First-principles data

With r2SCAN, we obtain for BaWO₃(SeO₃) (P2₁/c, No. 14) a bulk modulus of 59 GPa.
When AuZn (Pm-3m) is measured, the bulk modulus is 138.4 GPa (single crystal, from measured elastic constants). Calculations on B2 AuZn (Pm-3m) with r2SCAN yield a bulk modulus of 137 GPa.
Calculations on Tb₃FeGaS₇ (P6₃, No. 173) with r2SCAN yield a bulk modulus of 67 GPa.
With r2SCAN, we obtain for HgCd(SeCN)4 (I-4) a bulk modulus of 8 GPa.
Calculations on Zr₃Ir₂PdZn₃ (P6̄2m, No. 189) with r2SCAN yield a bulk modulus of 157 GPa.
With r2SCAN, we obtain for zinc-blende BePo (F4̄3m, No. 216) a bulk modulus of 51 GPa.
With r²SCAN+rVV10, we obtain for Se₂S (P1, No. 1) a bulk modulus of 15 GPa.
Calculations on TlAlMo₂O₈ (P3̄m1, No. 164) with r2SCAN yield a bulk modulus of 46 GPa.
With r2SCAN, we obtain for Co₃CuGa₄ (P4/mmm, No. 123) a bulk modulus of 165 GPa.
With r2SCAN, we obtain for LaPdCuGe₂ (P4/nmm, No. 129) a bulk modulus of 108 GPa.
With r2SCAN, we obtain for ZrTi₂Pd₄As₄ (Pm, No. 6) a bulk modulus of 137 GPa.
With r2SCAN, we obtain for Zr₄TaN₄ (I4/m, No. 87) a bulk modulus of 244 GPa.
With r2SCAN, we obtain for Ba₂Au₃ZnGa₄ (P4̄m2, No. 115) a bulk modulus of 66 GPa.
Calculations on Ba3Zn2In (P4/mmm) with r2SCAN yield a bulk modulus of 23 GPa.
Calculations on Hf₆N₅ (C2/m, No. 12) with r2SCAN yield a bulk modulus of 250 GPa.
Calculations on Mg6IrAu5 (Cmmm) with r2SCAN yield a bulk modulus of 100 GPa.
Calculations on V₂GaC (R3̄m, No. 166) with r2SCAN yield a bulk modulus of 167 GPa.
Calculations on YZrAu₆ (Pmm2, No. 25) with r2SCAN yield a bulk modulus of 134 GPa.
Calculations on Mg₆PdAu₅ (Immm, No. 71) with r2SCAN yield a bulk modulus of 95 GPa.
Calculations on BaNi₂In₅ (Immm, No. 71) with r2SCAN yield a bulk modulus of 62 GPa.
With r2SCAN, we obtain for Sc₆CP₂Se₃ (C2/m, No. 12) a bulk modulus of 98 GPa.
With r2SCAN, we obtain for Ta₃MnAl₂C (Fd3̄m, No. 227) a bulk modulus of 202 GPa.
Calculations on RbLuZnS₃ (Cmcm, No. 63) with r²SCAN+rVV10 yield a bulk modulus of 36 GPa.
Calculations on YSb₅O₁₂ (R3̄m, No. 166) with r2SCAN yield a bulk modulus of 103 GPa.
With r2SCAN, we obtain for YPt5 (P6/mmm) a bulk modulus of 207 GPa.
With r2SCAN, we obtain for SrRhAs₂ (Cmcm, No. 63) a bulk modulus of 84 GPa.
With r2SCAN, we obtain for NiAgIn (Cmcm, No. 63) a bulk modulus of 114 GPa.
Calculations on Fe₃Pd₃Pt₂ (Pmmm, No. 47) with r2SCAN yield a bulk modulus of 200 GPa.
Calculations on Cu₃SbSe₄ (I4̄2m, No. 121) with r2SCAN yield a bulk modulus of 65 GPa.
With r2SCAN, we obtain for Ca₂RuIrO₆ (C2/m, No. 12) a bulk modulus of 177 GPa.
Calculations on Tb₄FeGa₆Ge₆ (Im3̄m, No. 229) with r2SCAN yield a bulk modulus of 83 GPa.
Calculations on monoclinic Ni₃(AsO₄)₂ with r²SCAN+U yield a bulk modulus of 135 GPa.